MgPb$_2$Se$_2$Te (Imm2, orthorhombic), -1.5% (010) biaxial strain / DFT (PBEsol) / average volume per atom: 27 Å^3/atom
Sr2PbHfO6 (Fm-3m) / DFT (PBEsol) / average volume per atom: 14 Å^3/atom
In$_6$P$_5$As (C222, orthorhombic), -1.6% (001) biaxial strain / GFN1-xTB (tight binding) / average volume per atom: 26 Å^3/atom
Si$_5$GeN$_8$ (Pm, monoclinic), +4.5% (001) biaxial strain / MACE-MPA-0 (machine-learned potential) / average volume per atom: 12 Å^3/atom
Au$_2$PdSn (P$\bar{6}$m2, hexagonal) / DFT (PBEsol) / formation energy from the elements: 0.0 eV/atom
HfSnS$_4$ (Cmmm, orthorhombic) / DFT (PBEsol) / average volume per atom: 22 Å^3/atom
1T-PdTe$_2$ / rev-vdW-DF2 / average volume per atom: 25 Å^3/atom; vs measured: volume = 23.90 Å³/atom (113 K, diffraction)
ScInSe$_3$ (Cm, monoclinic) / DFT (PBE) / formation energy from the elements: -1.0 eV/atom